First-principles data

[PBEsol] tetragonal Ti2CrIr2NiAl2 (P-4m2), cell parameters taken from Ti2CrIr2NiGa2: electronic DOS in a window of about ±0.2 eV centered on the Fermi energy = 0.544 states/eV per atom, spin polarization around the Fermi energy = -32.50 %, maximum spin magnetic moment on a single atom = 1.410 Bohr magnetons, MAE (positive for easy axis) = -0.053 meV atom⁻¹, magnetocrystalline anisotropy energy per unit volume (positive values favor an easy axis) = -0.634 MJ/m³, orbital magnetic moment μL of the most magnetic species = 0.034 Bohr magnetons
[optB86b-vdW] tetragonal Zr3In2Ga intermetallic (P4/mmm), uniaxial strain ∥ [100]: -2.25%, transverse dimensions constant: electronic DOS in a window of about ±0.2 eV centered on the Fermi energy = 0.736 states/eV per atom
[LDA] orthorhombic Cu3Pb intermetallic (Pmmn): electronic DOS in a window of about ±0.2 eV centered on the Fermi energy = 0.299 states/eV per atom
[r2SCAN] monoclinic magnesium nickel silicide (Mg2Ni2Si3) (C2/m), +2% uniaxial deformation along [100]: electronic DOS in a window of about ±0.2 eV centered on the Fermi energy = 0.283 states/eV per atom, E_strained − E_unstrained = 2.994 meV atom⁻¹, uniaxial stress (+ tensile, − compressive) = 3.430 GPa
[WC] rhombohedral yttrium cobalt fluoride (YCoF6) (R-3) (remark: doubtful: the average over energy may be far from the value at the Fermi level itself, and can even change the other way): electronic DOS in a window of about ±0.2 eV centered on the Fermi energy = 0.766 states/eV per atom
[TPSS] α-Fe2O3 (R-3c): electronic DOS in a window of about ±0.2 eV centered on the Fermi energy = 1.038 states/eV per atom, spin polarization around the Fermi energy = 5.31 %, maximum spin magnetic moment on a single atom = 3.653 Bohr magnetons; vs experiment: ordered moment = 4.22 μB (powder, for Fe, neutron diffraction)
[PBEsol] Nb4GaC2P (P-6m2), at 4.5 GPa: electronic DOS in a window of about ±0.2 eV centered on the Fermi energy = 0.363 states/eV per atom
[r²SCAN+rVV10] monoclinic ZrW2SeS5 (Cm), cell parameters taken from ZrHf2SeS5: electronic DOS in a window of about ±0.2 eV centered on the Fermi energy = 0.700 states/eV per atom
[r²SCAN+D3(BJ)] trigonal W2TiS2Se4 (P3m1): electronic DOS in a window of about ±0.2 eV centered on the Fermi energy = 0.269 states/eV per atom
[r²SCAN+rVV10] Ru3Ni3Ge2Si2 (Cm): electronic DOS in a window of about ±0.2 eV centered on the Fermi energy = 0.648 states/eV per atom
[r2SCAN] hexagonal Sc3RuCoGa4 intermetallic (P-6), -1.6% equibiaxial strain in (0001): electronic DOS in a window of about ±0.2 eV centered on the Fermi energy = 0.546 states/eV per atom, E_strained − E_unstrained = 5.070 meV atom⁻¹, average in-plane stress (tensile positive) = -2.988 GPa
[PBEsol] Si5C2Sn3 (Cm), at 10 GPa: electronic DOS in a window of about ±0.2 eV centered on the Fermi energy = 0.201 states/eV per atom
[MGGAC] hexagonal plutonium iridium boride (PuIr3B2) (P6/mmm): electronic DOS in a window of about ±0.2 eV centered on the Fermi energy = 0.297 states/eV per atom, spin polarization around the Fermi energy = 65.91 %, maximum spin magnetic moment on a single atom = 5.248 Bohr magnetons
[HISS] FeCo3Pt3 (Cm), on the lattice of FeCo3Ni3: electronic DOS in a window of about ±0.2 eV centered on the Fermi energy = 0.271 states/eV per atom, spin polarization around the Fermi energy = -20.50 %, maximum spin magnetic moment on a single atom = 3.195 Bohr magnetons
[r2SCAN] FeCoZn (P3m1): electronic DOS in a window of about ±0.2 eV centered on the Fermi energy = 0.784 states/eV per atom, spin polarization around the Fermi energy = -63.37 %, maximum spin magnetic moment on a single atom = 2.749 Bohr magnetons
[PBEsol] cubic AsTe (Fm-3m), -0.5% uniaxial deformation along [001]: electronic DOS in a window of about ±0.2 eV centered on the Fermi energy = 0.498 states/eV per atom, average Fermi velocity = 15.69 10⁵ m/s, E_strained − E_unstrained = 0.260 meV atom⁻¹, uniaxial stress (+ tensile, − compressive) = -0.723 GPa
[HSE06] cubic PtLi7 intermetallic (Fm-3m), +3% equibiaxial strain in (001), other strain components zero (remark: doubtful: the k-mesh, or the interpolation on it, may be too coarse): electronic DOS in a window of about ±0.2 eV centered on the Fermi energy = 0.263 states/eV per atom
[vdW-DF3-opt1] hexagonal yttrium iridium phosphide (YIrP) (P-6m2): electronic DOS in a window of about ±0.2 eV centered on the Fermi energy = 0.627 states/eV per atom, average Fermi velocity = 4.833 10⁵ m/s, VRH shear modulus G = 50.18 GPa, Young's modulus (Voigt–Reuss–Hill average) = 134.9 GPa, single-crystal elastic constant C11 = 265.5 GPa, single-crystal elastic constant C12 = 174.3 GPa
[r2SCAN] Sn7C (Pmm2): electronic DOS in a window of about ±0.2 eV centered on the Fermi energy = 0.148 states/eV per atom
[r²SCAN+D3(BJ)] trigonal copper zinc gallium oxide (CuZnGaO3) (P3m1), cell parameters taken from CuZnAlO3: electronic DOS in a window of about ±0.2 eV centered on the Fermi energy = 0.597 states/eV per atom
[PBEsol] TaMoCo5Rh (P4/mmm): electronic DOS in a window of about ±0.2 eV centered on the Fermi energy = 0.920 states/eV per atom, VRH shear modulus G = 156.9 GPa, Young's modulus (Voigt–Reuss–Hill average) = 397.6 GPa, single-crystal elastic constant C11 = 443.6 GPa, single-crystal elastic constant C12 = 212.2 GPa, single-crystal elastic constant C13 = 205.1 GPa
[r2SCAN] PtCo2CuAl4 (R-3m), on the lattice of NiCo2CuAl4: electronic DOS in a window of about ±0.2 eV centered on the Fermi energy = 0.256 states/eV per atom
[PBEsol] V4Pd (Fmmm), at 12 GPa: electronic DOS in a window of about ±0.2 eV centered on the Fermi energy = 1.144 states/eV per atom, VRH shear modulus G = 58.79 GPa, Young's modulus (Voigt–Reuss–Hill average) = 163.7 GPa, Poisson's ratio (Hill) = 0.392, polycrystalline longitudinal sound velocity = 6.373 km s⁻¹, isotropic aggregate VS = 2.681 km s⁻¹
[HSE06] tetragonal LuNb2Al4 intermetallic (I4/mmm): electronic DOS in a window of about ±0.2 eV centered on the Fermi energy = 0.300 states/eV per atom